Dy2Tl (P63/mmc): theory against experiment

Volume. Calculations give 28.42 Å³/atom with GGA-PBE. Experiment gives 26.98 Å³/atom (diffraction).